Computed values

Ag<sub>2</sub>O<sub>3</sub> (silver sesquioxide) (space group No. 43), indium substituting for silver (In<sub>Ag</sub>), 12.5% In doping by DD-PBE0 -> calculated maximum gap around the Fermi energy 1.041 eV, calculated E<sub>LUMO</sub> − E<sub>HOMO</sub> 1.041 eV
YAlCO (space group P63mc), Si substituting for C, 1 in 8 by HSE06 -> calculated maximum gap around the Fermi energy 1.370 eV, calculated E<sub>LUMO</sub> − E<sub>HOMO</sub> 1.370 eV
Ga<sub>5</sub>AlP<sub>6</sub> (space group No. 115), neutral aluminum on the gallium site (Al<sub>Ga</sub>) (site 2 of 3), 48-atom supercell by HISS -> calculated maximum gap around the Fermi energy 2.547 eV, calculated E<sub>LUMO</sub> − E<sub>HOMO</sub> 2.547 eV
kesterite-type CZGeS by rev-vdW-DF2 -> calculated maximum gap around the Fermi energy 0.597 eV, calculated E<sub>LUMO</sub> − E<sub>HOMO</sub> 0.597 eV [expt.: band gap = 2.25 eV (single crystal, spectroscopic ellipsometry at room temperature)]